| formula | symmetry | case | experiment | functional | remark | result |
|---|---|---|---|---|---|---|
| InGaAlAs3 | Pmm2 | - | - | PBE0 | - | theoretical band gap Eg 2.00 eV |
| YTlBr4 | Cmmm | uniaxial strain ε = +2.25% along [001] | - | GGA-PBEsol | - | strain energy 1.460 meV per atom; applied uniaxial stress (σ > 0 for tension) 0.571 GPa |
| HfNF | F-43m | under uniaxial strain of -3.6% in the [111] direction, other dimensions fixed | - | HSE06 | - | theoretical band gap Eg 5.49 eV |
| Ba2TiPbO6 | P4/mmm | - | - | MACE-MPA-0+D3(BJ) (machine-learned potential) | - | V/N 14.4 Å³/atom |
| cubic Y2O3 | Ia-3 | biaxial ε∥ = -1.2%, (001) plane | - | r²SCAN | doubtful | directionally averaged hole effective mass (harmonic mean) 3.958 m0 |
| TiBiFe2O6 | R3 | - | - | LDA (VWN) | - | density of states within about 0.2 eV of the Fermi energy 0.821 states/eV per atom; spin polarization ratio near the Fermi energy 12.06 %; highest spin moment of any atom 3.414 Bohr magnetons |
| Cd2SnGeO6 | R3 | biaxial ε∥ = +1%, (0001) plane | - | GGA-PBEsol | - | theoretical minimum direct band gap 0.444 eV |
| MgSnCTe | R3m | - | - | GGA-PBEsol | - | theoretical band gap Eg 0.00 eV |
| ZnVCrO4 | Imma | - | - | r²SCAN | - | total magnetic moment per atom 0.00 Bohr magnetons per atom |
| K2PtC2 | P-3m1 | - | - | GGA-PBE | - | V/N 24.6 Å³/atom |
| Mo4S6TeSe | - | sheet, +1.5% biaxial strain in its plane | - | GFN1-xTB (tight binding) | - | theoretical band gap Eg 1.05 eV |
| ScGa3N4 | Pm-3m | biaxial ε∥ = +0.5%, (110) plane | - | GFN1-xTB (tight binding) | - | strain energy 0.380 meV per atom; ⟨σ∥⟩ (tension positive) 1.247 GPa |
| CuSbTe2 | R3m | at 4 GPa | - | GGA-PBE | - | V/N 24.5 Å³/atom |
| ZrRuC | P-62m | biaxial ε∥ = -1.2%, (11-20) plane | - | BLYP | - | density of states within about 0.2 eV of the Fermi energy 0.527 states/eV per atom; strain energy 4.614 meV per atom; ⟨σ∥⟩ (tension positive) -4.500 GPa |
| La2IrIn8 | P4/mmm | biaxial ε∥ = +2.4%, (001) plane | - | CHGNet 0.3.0 (machine-learned potential) | - | strain energy 2.616 meV per atom; ⟨σ∥⟩ (tension positive) 0.713 GPa |
| GaB7N8 | Imm2 | - | - | GFN1-xTB (tight binding) | - | V/N 10.5 Å³/atom |
| InAl2BAs4 | R3m | - | - | PET-MAD-S 1.6 (machine-learned potential) | - | V/N 21.9 Å³/atom |
| Zn3S2Se | Imm2 | - | - | PET-OMat-S (machine-learned potential) | - | VRH shear modulus G 31.52 GPa; E_VRH 81.23 GPa; Hill-averaged Poisson ratio 0.288; polycrystalline P-wave velocity 4.902 km/s; speed of sound (shear waves, polycrystal) 2.673 km/s; elastic-constant Debye temperature TD 320.3 K |
| MgZnTe2 | P3m1 | - | - | GGA-PBE | - | V/N 32.0 Å³/atom |
| MoReSn2S8 | P3m1 | uniaxial strain ε = +1.2% along [11-20] | - | PBE+D3(BJ) | - | mean transverse normal strain -0.344 % |
| Sr2NCl | R-3m | - | - | GGA-PBEsol | without LO-TO splitting | highest Γ-point phonon frequency 388 cm⁻¹ |
| Ga2SeS | - | free-standing 2D crystal | - | LDA | - | ionisation energy 5.64 eV |
| PbSiP2 | P3m1 | biaxial ε∥ = -0.8%, (0001) plane | - | PBE+D3 | - | V/N 25.8 Å³/atom |
| LaScO3 | R-3c | at 6 GPa | LaScO3 (Pnma) at ambient pressure: band gap = 6.0 eV (onset of optical conductivity) | GW (G0W0 from PBE) | - | theoretical minimum direct band gap 6.141 eV |
| BN | P-6m2 | P = 1.5 GPa | BN (hexagonal, P63/mmc) at ambient pressure: highest zone-centre phonon = 1370 cm⁻¹ (Lorentz oscillator parameters from literature infrared data) | GFN1-xTB (tight binding) | without LO-TO splitting | highest Γ-point phonon frequency 1263 cm⁻¹ |
| HfSSe | P3m1 | - | - | LDA | - | VRH shear modulus G 32.83 GPa; E_VRH 79.59 GPa; C11 142.3 GPa; C12 29.29 GPa; C13 13.36 GPa |
| H2PbRu2As2O10 | C2/m | - | - | PET-OMat-S (machine-learned potential) | not the ground state | VRH shear modulus G 35.90 GPa; E_VRH 94.57 GPa; Hill-averaged Poisson ratio 0.317; polycrystalline P-wave velocity 4.822 km/s; speed of sound (shear waves, polycrystal) 2.495 km/s; elastic-constant Debye temperature TD 361.1 K |
| Zr4SSe5Te2 | Pm | - | - | PBE+D3(BJ) | - | density 5.753 g/cc; mean nearest-neighbor separation 2.688 Å; unit-cell edge length a 6.398 Å; length of lattice vector b 3.701 Å; cell length c 12.76 Å; β (conventional cell) 90.08 ° |
| MgGeSn2N4 | C2 | +3% shear strain between [001] and [010] | - | MACE-MPA-0 (machine-learned potential) | - | strain energy 1.195 meV per atom; σ_shear 0.847 GPa |
| MgZnSi2N4 | Pc | biaxial ε∥ = +1%, (001) plane | - | PET-MAD-S 1.6+D3(BJ) (machine-learned potential) | - | V/N 10.5 Å³/atom |
| rock-salt CdS | Fm-3m | - | - | optB88-vdW | - | energy relative to wurtzite 73.55 meV per atom |
| SnGeSi2O8 | Pm | uniaxial strain ε = +0.8% along [001] | - | r²SCAN | - | theoretical minimum direct band gap 3.118 eV |